Simulation summary

Experimentally, Ta4CaO11 (P6322) has a volume of 12.81 Å³/atom (diffraction). According to r2SCAN+D4, calciotantite (Ta<sub>4</sub>CaO<sub>11</sub>) has a cell volume per atom of 12.8 Å³/atom.
When ReCl3 (R-3m) is measured, the volume is 26.13 Å³/atom (diffraction). According to vdW-DF-cx, ReCl3 [R-3m] has a cell volume per atom of 26.0 Å³/atom.
In the lab, CdGdCsSe3 (Cmcm) shows a volume of 31.48 Å³/atom (153 K, diffraction). According to r2SCANh, CdGdCsSe<sub>3</sub> [Cmcm, #63] has a cell volume per atom of 32.5 Å³/atom.
As measured, TmZn (Pm-3m) has a volume of 21.70 Å³/atom (diffraction). According to r2SCAN+D4, TmZn [Pm-3m] has a cell volume per atom of 21.1 Å³/atom.
Experiment gives Cd (P63/mmc) a volume of 21.59 Å³/atom (diffraction). At the revTPSS level, hcp cadmium shows a cell volume per atom of 20.8 Å³/atom.
According to rVV10, CdTm<sub>2</sub>S<sub>4</sub> thiospinel has a cell volume per atom of 25.1 Å³/atom.
In the lab, TlI (Pm-3m) shows a volume of 36.99 Å³/atom (diffraction). At the BLYP level, cubic thallium iodide shows a cell volume per atom of 44.2 Å³/atom.
As measured, CrBr3 (R-3) has a volume of 25.74 Å³/atom (diffraction). According to BEEF-vdW, rhombohedral chromium tribromide has a cell volume per atom of 29.9 Å³/atom.
Experimentally, In3Tm (Pm-3m) has a volume of 23.53 Å³/atom (diffraction). At the r2SCAN+D3 level, AuCu3-type In<sub>3</sub>Tm shows a cell volume per atom of 23.5 Å³/atom.
According to r²SCAN, schreibersite (triiron phosphide) has a cell volume per atom of 11.3 Å³/atom.
When PdSe (P42/mbc) is measured, the volume is 19.50 Å³/atom (153 K, diffraction). At the r²SCAN level, PdSe (palladium(II) selenide) [P4<sub>2</sub>/mbc, #135] shows a cell volume per atom of 20.1 Å³/atom.
According to PBEsol, inverse spinel nickel ferrite [Imma, #74] has a cell volume per atom of 9.9 Å³/atom.
At the vdW-DF-cx level, MgBr<sub>2</sub> (magnesium bromide) [P-3m1, #164] shows a cell volume per atom of 26.9 Å³/atom.
When In4P6S18 (P21/c) is measured, the volume is 22.39 Å³/atom (diffraction). At the r²SCAN level, In<sub>4</sub>P<sub>6</sub>S<sub>18</sub> [P2<sub>1</sub>/c, #14] shows a cell volume per atom of 23.7 Å³/atom.
At the optB88-vdW level, CrOCl (chromium(III) oxychloride) [Pmmn, #59] shows a cell volume per atom of 15.9 Å³/atom.
When AgAlS2 (I-42d) is measured, the volume is 20.80 Å³/atom (diffraction). At the r2SCAN+D3 level, chalcopyrite silver aluminum sulfide shows a cell volume per atom of 20.9 Å³/atom.